Simulation summary

formula, symmetry, case, functional, remark, result, measured
LaPdIn2Si, Imm2, -, vdW-DF3-opt2, -, average volume per atom 22 Å³ per atom, -
Bi2O2Se, "I4/mmm, no. 139", shear strain of +4.5% between the [001] and [110] directions, PBE0, -, lowest zone-centre optic mode frequency (negative when imaginary) 29.26 cm-1, -
cuprite (Cu2O), -, shear strain of +1.5% between the [110] and [001] directions, PET-OMat-S+D3(BJ) (machine-learned potential), -, lowest zone-centre optic mode frequency (negative when imaginary) 45.70 cm-1, -
IrNi4Zn5, "P4/mmm, no. 123", -, LDA, doubtful: it includes the strain energy of another functional's geometry, E_f -0.2 eV/atom, -
ordered Hf0.25Zr0.75Cl2, "R3m, no. 160", -, optB88-vdW, -, hole conductivity effective mass (directional harmonic mean) 0.650 m_e; formation energy referenced to the R3m phases of ZrCl2 and HfCl2 -0.252 meV atom⁻¹, -
Sc2ZnSnN4, "Pm, no. 6", -, LDA, -, calculated energy band gap 0.9 eV, -
Hg7S2Se2Te3, "C2/m, no. 12", -, r²SCAN, -, density of electronic states g(E) within roughly 0.4 eV on either side of the Fermi level 0.395 states/eV per atom, -
PbGeSi3, "R3m, no. 160", using the SnGeSi3 cell parameters, HSE06, -, density of electronic states g(E) within roughly 0.2 eV on either side of the Fermi level 0.085 states/eV per atom, -
Be4TeSe3, Amm2, -, r2SCAN-L, -, average volume per atom 19 Å³ per atom, -
L11 PdAg, "R-3m, no. 166", -, MACE-MPA-0 (machine-learned potential), -, E_f -0.1 eV/atom, -
BaSnTe2, "R-3m, no. 166", -, r²SCAN, -, average volume per atom 38 Å³ per atom, -
Cd2HgS3, P3m1, -, PET-OMAD-S (machine-learned potential), -, average volume per atom 25 Å³ per atom, -
CaPtN, P42/mmc, +4.5% biaxial strain in the (110) plane, PBEsol, -, lowest zone-centre optic mode frequency (negative when imaginary) 49.88 cm-1, -
Ca2LaRuO6, P-1, on the lattice of Ba2LaRuO6, mBJ, -, largest single-site spin moment (m_max) 2.190 μ_B, -
HgInPS, "R3m, no. 160", -, PET-MAD-S 1.6 (machine-learned potential), without LO-TO splitting, highest Γ-point phonon frequency 332 cm-1, -
ordered CaMg1.5Zn0.5, "R-3m, no. 166", -, AM05, -, E_f -0.1 eV/atom, -
TaNb2P3, "I4_1md, no. 109", -, MACE-MPA-0 (machine-learned potential), -, shear modulus (VRH average) 117.8 GPa; E_VRH 297.1 GPa; single-crystal elastic constant C11 378.1 GPa; single-crystal elastic constant C12 149.4 GPa; single-crystal elastic constant C13 130.7 GPa; single-crystal elastic constant C33 302.9 GPa, -
ZrTe2, "R-3m, no. 166", -, rVV10, -, lowest zone-centre optic mode frequency (negative when imaginary) 94.10 cm-1, -
ScSI, "R-3m, no. 166", using the YSI cell parameters, HSE06+D3(BJ), -, calculated lowest direct band-gap energy E_dir 3.158 eV, -
Li2ScBiTe4, P2/m, on the lattice of Li2YBiTe4, r²SCAN, -, calculated lowest direct band-gap energy E_dir 1.663 eV, -
ScGaAl2N4, "Pmm2, no. 25", (001)-plane biaxial strain: +1%, DD-RSH-CAM, -, calculated lowest direct band-gap energy E_dir 4.574 eV, -
Cu2Al2TeSeS2, P1, -, r2SCAN+D3(BJ)-ATM, -, hole conductivity effective mass (directional harmonic mean) 0.484 m_e; formation energy referenced to the C2 phases of Cu2Al2SeS3 and Cu2Al2Te3Se 25.09 meV atom⁻¹, -
LiGaSe2, "P-4m2, no. 115", using the LiGaS2 cell parameters, PBEsol+SOC, -, calculated energy band gap 1.6 eV, "unstrained LiGaSe2 (Pna21): band gap 3.13 eV (295 K, optical transmittance)"
Ag2GaBSSe3, "P1, no. 1", (001)-plane biaxial strain: +1%, r²SCAN, -, cell parameter a 5.787 Å; b-axis lattice constant 5.967 Å; c-axis lattice parameter 6.409 Å; density 5.559 g/cm^3; nearest-neighbor distance averaged over all atoms 2.191 Å; shortest center-to-vertex distance in the Ag coordination polyhedron 2.493 Å, -